Computed values

ordered Si0.5Ge0.3Sn0.2 [R3m]; PET-OMAD-S (machine-learned potential); bulk modulus: 67 GPa
stishovite (silica), under an applied pressure of 8 GPa; BLYP+D3; bulk modulus: 300 GPa; vs lab value: SiO2 (stishovite, P42/mnm): bulk modulus = 288 GPa (high-pressure X-ray diffraction)
CsLaTe2 [R-3m]; MACE-MPA-0+D3(BJ) (machine-learned potential); bulk modulus: 27 GPa
ordered K0.5Na0.5AlTe2 [I422]; rev-vdW-DF2; bulk modulus: 23 GPa
wurtzite indium phosphide; DFT (PBE); bulk modulus: 59 GPa; vs lab value: InP (F-43m): bulk modulus = 71 GPa (from measured elastic constants)
LiMg2 [P63/mmc]; PET-OMat-S (machine-learned potential); bulk modulus: 27 GPa
Sc4YN5 [R-3m]; PET-MAD-S 1.6 (machine-learned potential); bulk modulus: 181 GPa
WNbIr2O8 [Pmmm]; MACE-MPA-0 (machine-learned potential); bulk modulus: 223 GPa
ordered Hg0.5Mg0.5Te [R3m]; r2SCAN meta-GGA; bulk modulus: 39 GPa
MnFePt6 [Fm-3m]; PET-OMat-S (machine-learned potential); bulk modulus: 204 GPa
magnesium tin nitride [P3m1]; DFT (PBEsol); bulk modulus: 123 GPa
Nb2RhGa [Pmmm]; PET-OMat-S (machine-learned potential); bulk modulus: 173 GPa
H2CuSiO4 [Pm]; MACE-MPA-0 (machine-learned potential); bulk modulus: 77 GPa
Na3H6TaO7 [R3]; MACE-MPA-0 (machine-learned potential); bulk modulus: 35 GPa
Ta2HfC3 [Immm]; PET-OMAD-S (machine-learned potential); bulk modulus: 283 GPa
Ba2ScTaO6 [P4/mmm]; DFT (PBEsol); bulk modulus: 160 GPa
ordered CuIn0.5Ga0.5O2 [P-3m1]; MACE-MPA-0 (machine-learned potential); bulk modulus: 129 GPa
NbW2SnSi5 [Cm]; PET-OMat-S (machine-learned potential); bulk modulus: 179 GPa
In2AlSb3 [P3m1]; DFT (PBE); bulk modulus: 40 GPa
ordered GaSe0.75S0.25 [P3m1]; SevenNet-l3i5+D3(BJ) (machine-learned potential); bulk modulus: 36 GPa
Li2NbBiO6 [R-3]; SevenNet-0 (machine-learned potential); bulk modulus: 93 GPa
Ti [Fm-3m]; DFT (PBEsol); bulk modulus: 114 GPa; vs lab value: Ti (P63/mmc): bulk modulus = 105.1 GPa (isothermal)
Cu3Au-type Pt3Pb; DFT (PBEsol); bulk modulus: 206 GPa
HfTaNi6 [P-6m2]; MACE-MPA-0 (machine-learned potential); bulk modulus: 205 GPa